With r²SCAN, we obtain for Ca3Cd2Se4Te (space group Cm) a density ρ of 4.963 g/cc, a ⟨d_NN⟩ of 2.829 Å, a lattice constant a of 13.27 Å, a lattice parameter b of 5.891 Å, a cell length c of 9.258 Å and a lattice parameter β (conventional cell) of 133.2 °. Calculations on orthorhombic dilithium peroxide (LiO) (space group Pnma, #62) with GGA-PBEsol yield a density ρ of 2.361 g/cc, a ⟨d_NN⟩ of 1.759 Å, a lattice constant a of 5.321 Å, a lattice parameter b of 3.937 Å, a cell length c of 6.160 Å and a closest interatomic contact involving lithium of 1.982 Å. In experiments on LiO (P63/mmc), the density is 2.31 g/cm³. With r²SCAN, we obtain for cubic Cs2SrCdCl6 (space group Fm-3m, #225) (+1.6% biaxial strain in the (110) plane) a density ρ of 3.411 g/cc, a ⟨d_NN⟩ of 2.888 Å, a min. Cs–1NN distance of 3.803 Å, a first-shell Cs bond distance (max.) of 3.928 Å and a (110) out-of-plane strain of -1.433 %. Calculations on tetragonal YB2C2 (space group P4/mbm, #127) with r²SCAN yield a density ρ of 4.378 g/cc, a ⟨d_NN⟩ of 1.752 Å, a lattice constant a of 5.333 Å, a cell length c of 3.589 Å and an avg. NN distance at the Y site (16 neighbors) of 2.713 Å. When it is measured, a = 5.351, c = 3.561 Å (powder X-ray diffraction). Calculations on monoclinic Rb6H4IBr (space group C2/m, #12) with r²SCAN yield a density ρ of 2.997 g/cc, a ⟨d_NN⟩ of 3.131 Å, a lattice constant a of 23.73 Å, a lattice parameter b of 4.547 Å, a cell length c of 7.874 Å and a lattice parameter β (conventional cell) of 109.3 °. With r²SCAN, we obtain for monoclinic Ge7C (space group Cm, #8) a density ρ of 5.455 g/cc, a ⟨d_NN⟩ of 2.229 Å, a lattice constant a of 12.64 Å, a lattice parameter b of 3.822 Å, a cell length c of 6.655 Å and a lattice parameter β (conventional cell) of 99.94 °. Calculations on orthorhombic Mg3Hg2O5 (space group Immm, #71) with r²SCAN yield a density ρ of 7.837 g/cc, a lattice constant a of 3.136 Å and an avg. NN distance at the Hg site (6 neighbors) of 2.573 Å. With r²SCAN, we obtain for tetragonal Ir2Au (space group I4/mmm, #139) a density ρ of 20.94 g/cc, a ⟨d_NN⟩ of 2.670 Å, a lattice constant a of 2.771 Å, a cell length c of 12.00 Å and an avg. NN distance at the Au site (12 neighbors) of 2.854 Å.